Compound & Symmetry & Case & experiment & Theory & Remark & Result \\
\hline
Li$_2$BiSbSe$_4$ & No. 10 & - & - & DFT (r2SCAN) & - & lowest optical phonon at the zone centre (negative if imaginary) -45.96 cm⁻¹ \\
CaN2 & I4/mmm & - & - & vdW-DF-C09 & - & density of states within about 0.2 eV of the Fermi level 0.441 states/eV per atom; mean Fermi velocity 5.535 10⁵ m/s; Drude plasma energy (mean over directions) 5.579 eV; Drude plasma energy (in the basal plane) 4.623 eV; Drude plasma energy (along c) 7.116 eV; resistivity times mean free path, ρλ (mean over directions) 9.708 10⁻¹⁶ Ω m² \\
MgZn$_4$Te$_3$Se$_2$ & No. 1 & - & - & r2SCAN0 & doubtful: it includes the strain energy of another functional's geometry & energy of mixing from MgZn4Se5 and MgZn4Te5 in the I-4 structure 21.63 meV/atom \\
CaZn2La & Fm-3m & - & - & LDA (VWN) & - & density of states within about 0.2 eV of the Fermi level 0.756 states/eV per atom \\
CsF3 & R-3m & - & - & hybrid DFT (HSE06) & - & formation energy -1.37 eV per atom \\
SrYAgSSe2 & Cmcm & - & - & PET-MAD-S 1.6+D3(BJ) (machine-learned potential) & without LO-TO splitting & highest zone-center phonon 256 cm⁻¹ \\
Ca$_3$Ga$_3$Ge$_2$SbO$_{14}$ & No. 150 & - & - & DFT (r2SCAN) & - & formation energy -2.36 eV per atom \\
Ti$_2$ZrNi & No. 123 & on the lattice of Ti2NbNi & - & vdW-DF-cx & - & density of states within about 0.2 eV of the Fermi level 1.010 states/eV per atom; mean Fermi velocity 2.883 10⁵ m/s \\
Tl$_4$AsBi$_3$ & No. 215 & - & - & DFT (r2SCAN) & - & density 8.211 g/cm³; mean distance to the nearest neighbour 2.850 Å; lattice constant a 6.748 Å; mean distance from the Tl site to its 4 nearest neighbours 2.924 Å \\
Be$_2$Zn$_3$CdSe$_2$Te$_4$ & No. 5 & - & - & DFT (PBEsol) & - & volume 24.9 Å³ per atom \\
Be$_2$SnGeAs$_4$ & No. 82 & +2% biaxial strain in the (001) plane & - & DFT (PBEsol) & - & computed smallest direct gap 0.762 eV \\
GaScInN$_3$ & No. 44 & - & - & PBE0 & - & computed smallest direct gap 3.295 eV \\
LaCoZnGa2 & I-4m2 & - & - & hybrid DFT (HSE06) & - & transverse speed of sound in a polycrystal 2.870 km/s; elastic Debye temperature 351.2 K \\
AuCu$_2$SiS$_4$ & No. 121 & - & - & r2SCAN+D3(BJ) & - & formation energy -0.46 eV per atom \\
AgAuAl$_2$S$_4$ & No. 82 & - & - & TM & doubtful & hole mass (harmonic mean over directions) 1.265 m_e \\
Bi$_4$Te$_4$SeS & No. 10 & - & - & rVV10 & - & bulk modulus 34 GPa \\
Au$_2$PdInSb & No. 156 & - & - & rVV10 & - & volume 23.2 Å³ per atom \\
defect chalcopyrite manganese gallium selenide & - & -3.6% biaxial strain in the (001) plane & unstrained MnGa2Se4 (I-4): volume 24.76 Å³/atom (diffraction) & DFT (r2SCAN) & - & volume 24.3 Å³ per atom \\
fcc Ir & Fm-3m & -2.25% uniaxial strain along [111] & - & DFT (PBEsol) & - & resistivity times mean free path, ρλ (in the basal plane) 3.592 10⁻¹⁶ Ω m²; resistivity times mean free path, ρλ (along c) 3.824 10⁻¹⁶ Ω m²; energy relative to the unstrained cell 15.34 meV/atom; uniaxial stress, positive in tension -15.97 GPa \\
Be$_2$Zn$_4$S$_2$TeSe$_3$ & No. 5 & - & - & DFT (r2SCAN) & - & static dielectric constant 9.3 \\
VWS3Se & P3m1 & on the lattice of TaWS3Se & - & rVV10 & - & magnetic moment 0.15 μB per atom \\
Ba$_4$Tl$_3$InBi$_2$As$_2$ & No. 8 & - & - & DFT (PBEsol) & - & formation energy -0.66 eV per atom \\
rock-salt TiC & Fm-3m & -1.5% uniaxial strain along [001] & - & AM05 & - & computed band gap 0.00 eV \\
ordered Ga$_{0.75}$Al$_{0.25}$Sb & No. 38 & -1.2% uniaxial strain along [001] & - & hybrid DFT (HSE06) & without LO-TO splitting & highest zone-center phonon 328 cm⁻¹ \\
RbMg$_4$SbBi$_2$ & No. 123 & on the lattice of CsMg4SbBi2 & - & HLE17 & - & computed smallest direct gap 1.274 eV \\
BaSrPdZn & No. 160 & - & - & PET-OMat-S (machine-learned potential) & - & elastic constant C44 1.47 GPa; Poisson's ratio (Hill average) 0.398; longitudinal speed of sound in a polycrystal 2.873 km/s; transverse speed of sound in a polycrystal 1.185 km/s; elastic Debye temperature 120.4 K \\
HfZrSe$_3$Te & No. 156 & +2% biaxial strain in the (0001) plane & - & rVV10 & - & density of states within about 0.2 eV of the Fermi level 0.166 states/eV per atom; energy relative to the unstrained cell 6.838 meV/atom; mean in-plane stress, positive in tension 2.034 GPa \\
InAlBP$_3$ & No. 8 & +2.4% uniaxial strain along [010] & - & DD-PBE0 & - & computed band gap 1.05 eV \\
Na$_3$Ag$_2$AuC$_6$ & No. 12 & - & - & DFT (PBEsol) & - & hole mass (harmonic mean over directions) 0.860 m_e; shear modulus (Hill average) 22.06 GPa; Young's modulus (Hill average) 56.82 GPa; highest zone-centre vibration of the computed cell 1988 cm⁻¹; energy of mixing from NaAgC2 and NaAuC2 in the P4/mmm structure -1.726 meV/atom; Poisson's ratio (Hill average) 0.288 \\
IrCu$_3$ & No. 187 & - & - & HISS+SOC & - & volume 12.7 Å³ per atom \\
InAl$_5$Sb$_6$ & No. 21 & - & - & hybrid DFT (HSE06) & - & volume 30.2 Å³ per atom \\
In3AlN4 & R3m & - & - & hybrid DFT (HSE06) & - & computed smallest direct gap 1.124 eV \\